{"formula": "Na2Ba6BiSbO12", "sg": "R-3", "xc": "SevenNet-l3i5 (machine-learned potential)", "remark": "without LO-TO splitting", "ω_max(Γ) [cm^-1]": 557}
{"formula": "perovskite KNiF3", "xc": "RPBE", "remark": "doubtful; without LO-TO splitting", "ω_max(Γ) [cm^-1]": 379, "measured": "highest zone-centre phonon 447.5 cm⁻¹ (infrared reflectivity fit)"}
{"formula": "Ga4P3As", "sg": "P-4m2", "case": "on the lattice of In4P3As", "xc": "GGA-PBE", "remark": "without LO-TO splitting", "ω_max(Γ) [cm^-1]": 276}
{"formula": "β′-MgAg", "case": "+3% biaxial strain parallel to (001)", "xc": "PET-OMAD-S (machine-learned potential)", "remark": "without LO-TO splitting", "ω_max(Γ) [cm^-1]": 204}
{"formula": "TiAlCu2", "sg": "P4mm, no. 99", "xc": "GGA-PBEsol", "remark": "without LO-TO splitting", "ω_max(Γ) [cm^-1]": 310}
{"formula": "WSeTe", "case": "atomically thin sheet, -1% in-plane biaxial strain", "xc": "GGA-PBE", "remark": "without LO-TO splitting", "ω_max(Γ) [cm^-1]": 276}
{"formula": "MgZnO2", "sg": "R-3m", "case": "+1% uniaxial strain along [11-20]", "xc": "rigid-ion Morse (force field)", "remark": "without LO-TO splitting", "ω_max(Γ) [cm^-1]": 705}
{"formula": "Pb5CdTe6", "sg": "C2/m, no. 12", "xc": "GFN1-xTB (tight binding)", "remark": "without LO-TO splitting", "ω_max(Γ) [cm^-1]": 152}
{"formula": "SbAlPAs", "sg": "Cc, no. 9", "xc": "PET-OMat-S (machine-learned potential)", "remark": "doubtful: it relaxed to a cell whose proportions differ from the given one's by over 8%; without LO-TO splitting", "ω_max(Γ) [cm^-1]": 395}
{"formula": "ordered Ta0.5Nb0.5N", "sg": "Imm2, no. 44", "xc": "GGA-PBE", "remark": "without LO-TO splitting", "ω_max(Γ) [cm^-1]": 580}
{"formula": "cubic ZrO2", "sg": "Fm-3m", "case": "at 16 GPa", "xc": "GGA-PBE", "remark": "without LO-TO splitting", "ω_max(Γ) [cm^-1]": 597, "measured": "ZrO2 (monoclinic, P21/c) at ambient pressure: highest zone-centre phonon 757 cm⁻¹ (highest Raman-active mode, Raman spectroscopy)"}
{"formula": "K2Ca2Cl5Br", "sg": "Cmmm, no. 65", "xc": "GGA-PBEsol", "remark": "without LO-TO splitting", "ω_max(Γ) [cm^-1]": 280}
{"formula": "TaWMo2Se8", "sg": "Pmm2, no. 25", "xc": "GFN1-xTB (tight binding)", "remark": "without LO-TO splitting", "ω_max(Γ) [cm^-1]": 297}
{"formula": "Zr3GeO8", "sg": "C2/m, no. 12", "xc": "rigid-ion Morse (force field)", "remark": "without LO-TO splitting", "ω_max(Γ) [cm^-1]": 955}
{"formula": "TiTaC", "sg": "P3m1, no. 156", "xc": "SevenNet-l3i5 (machine-learned potential)", "remark": "without LO-TO splitting", "ω_max(Γ) [cm^-1]": 641}
{"formula": "ZnSnO3", "sg": "R3m, no. 160", "case": "-1.2% biaxial strain parallel to (0001)", "xc": "rev-vdW-DF2", "remark": "without LO-TO splitting", "ω_max(Γ) [cm^-1]": 550}
{"formula": "MgZr2O5", "sg": "Cmcm", "xc": "MACE-MPA-0 (machine-learned potential)", "remark": "without LO-TO splitting", "ω_max(Γ) [cm^-1]": 649}
{"formula": "K3TaNb2O9", "sg": "P4mm, no. 99", "xc": "SevenNet-0 (machine-learned potential)", "remark": "without LO-TO splitting", "ω_max(Γ) [cm^-1]": 842}
{"formula": "ordered In0.5Ga0.5N", "sg": "P3m1, no. 156", "xc": "GGA-PBEsol", "remark": "without LO-TO splitting", "ω_max(Γ) [cm^-1]": 646}
{"formula": "auricupride (AuCu3)", "case": "constrained to the PdCu3 lattice", "xc": "EAM (force field)", "remark": "without LO-TO splitting", "ω_max(Γ) [cm^-1]": 242}
{"formula": "Ge2Si", "sg": "I-4m2, no. 119", "case": "(110)-plane biaxial strain: +2%, cell clamped out of plane", "xc": "GGA-PBEsol", "remark": "without LO-TO splitting", "ω_max(Γ) [cm^-1]": 385}
{"formula": "zinc-blende AlP", "sg": "F-43m, no. 216", "xc": "GGA-PBE", "remark": "without LO-TO splitting", "ω_max(Γ) [cm^-1]": 426, "measured": "zone-centre TO phonon 54.6 meV (300 K)"}
{"formula": "Al3P2As", "sg": "P3m1, no. 156", "xc": "DFT-LDA", "remark": "without LO-TO splitting", "ω_max(Γ) [cm^-1]": 439}
{"formula": "NaTaO3", "sg": "R3c, no. 161", "xc": "GGA-PBEsol", "remark": "without LO-TO splitting", "ω_max(Γ) [cm^-1]": 938}
{"formula": "zinc-blende InP", "sg": "F-43m, no. 216", "case": "shear strain of +3.6% between the [110] and [001] directions", "xc": "PET-OMAD-S (machine-learned potential)", "remark": "without LO-TO splitting", "ω_max(Γ) [cm^-1]": 299, "measured": "unstrained InP (zinc blende (B3), F-43m): highest zone-centre phonon 306.9 cm⁻¹ (confocal micro-Raman)"}
{"formula": "half-Heusler TiPtGe", "case": "-0.5% biaxial strain parallel to (111)", "xc": "PET-MAD-S 1.6 (machine-learned potential)", "remark": "without LO-TO splitting", "ω_max(Γ) [cm^-1]": 253}
{"formula": "YSc2N3", "sg": "P-3m1, no. 164", "xc": "MACE-MPA-0 (machine-learned potential)", "remark": "without LO-TO splitting", "ω_max(Γ) [cm^-1]": 626}
{"formula": "CoNi2Cu", "sg": "C2/m, no. 12", "xc": "EAM (force field)", "remark": "without LO-TO splitting", "ω_max(Γ) [cm^-1]": 313}
{"formula": "zinc-blende GaAs", "sg": "F-43m", "case": "-1.5% biaxial strain in the (110) plane", "xc": "MACE-MPA-0 (machine-learned potential)", "remark": "without LO-TO splitting", "ω_max(Γ) [cm^-1]": 256, "measured": "unstrained GaAs (F-43m): highest zone-centre phonon 267.5 cm⁻¹ (zone-centre TO phonon)"}
{"formula": "L12 TiPt3", "sg": "Pm-3m", "xc": "r²SCAN", "remark": "without LO-TO splitting", "ω_max(Γ) [cm^-1]": 173}
{"formula": "ordered CdS0.5Se0.5", "sg": "P4/mmm, no. 123", "xc": "GGA-PBEsol", "remark": "without LO-TO splitting", "ω_max(Γ) [cm^-1]": 199}
{"formula": "Pb2ZrSnO6", "sg": "I4mm, no. 107", "xc": "MACE-MPA-0 (machine-learned potential)", "remark": "without LO-TO splitting", "ω_max(Γ) [cm^-1]": 727}